First-principles data

ScNiAl (Cmcm) by r2SCAN → volume 15.3 Å³/atom
NiPtP4 (P2_1/c) by r2SCAN → volume 14.6 Å³/atom
Ba2AlTaO6 (Fm-3m) by r2SCAN → volume 12.7 Å³/atom
TlBr2Cl (Pnna) by r²SCAN+rVV10 → volume 29.9 Å³/atom
CsScS2 (R-3m) by r²SCAN+rVV10 → volume 25.5 Å³/atom
Zr2Ti3N6 (P-1) by r2SCAN → volume 11.2 Å³/atom
Cs2B3C13 (Cmmm) by r2SCAN → volume 15.2 Å³/atom
Co3Pd (P4/nmm) by r2SCAN → volume 11.9 Å³/atom
TiTa2Nb2Ni14Te (I-4m2) by r2SCAN → volume 13.2 Å³/atom
Al7Ge13Si4Te8 (P3m1) by optB86b-vdW → volume 27.7 Å³/atom
Ba7Hf4O13(O2)2 (C2/c) by r²SCAN+rVV10 → volume 15.3 Å³/atom
gadolinium titanium niobate (P2_1/c) by r2SCAN → volume 12.0 Å³/atom
Cu2CdGeO4 (I-42m) by r²SCAN+rVV10 → volume 12.5 Å³/atom
CsSc3Th2Se6 (R-3m) by r2SCAN → volume 25.1 Å³/atom
Ba4Au2Br (R-3m) by r²SCAN+rVV10 → volume 42.3 Å³/atom
Ga2O3 (P61) by r2SCAN → volume 13.4 Å³/atom [measured: Ga2O3 (C2/m): volume 10.44 Å³/atom (273 K, diffraction)]
Ta2W2C3N (Cmm2) by r2SCAN → volume 10.8 Å³/atom
Pr2RuI2 (P-3m1) by r²SCAN+rVV10 → volume 33.9 Å³/atom
Sc3ZrC3 (I4_132) by r2SCAN → volume 15.1 Å³/atom
Hf2CSb2 (P-3m1) by r2SCAN → volume 21.4 Å³/atom
SrPd (Fm-3m) by r²SCAN+rVV10 → volume 28.6 Å³/atom
Lu6Hf2WC8 (P-31m) by r2SCAN → volume 14.3 Å³/atom
CaCu2O2 (I4_1/amd) by r2SCAN → volume 13.1 Å³/atom
Ba3Sr2V3O13 (P-3) by r2SCAN → volume 16.5 Å³/atom
Pt4InSn3 (P6_3/mmc) by r2SCAN → volume 20.3 Å³/atom
AgCuMgSiTe4 (I-4) by r²SCAN+rVV10 → volume 29.0 Å³/atom
MgSc2HfTe6 (Fdd2) by r²SCAN+rVV10 → volume 29.8 Å³/atom
Hg5Cd12SnSe6S12 (Cm) by r²SCAN+rVV10 → volume 26.4 Å³/atom
arsenic(III) iodide (P-3) by r²SCAN+rVV10 → volume 38.5 Å³/atom [measured: AsI3 (R-3): volume 40.19 Å³/atom (diffraction)]
gallium selenate (R-3) by r²SCAN+rVV10 → volume 13.3 Å³/atom
M'-thulium tantalate by r2SCAN → volume 11.8 Å³/atom
Cu2W4O13 (Cc) by r2SCAN → volume 13.1 Å³/atom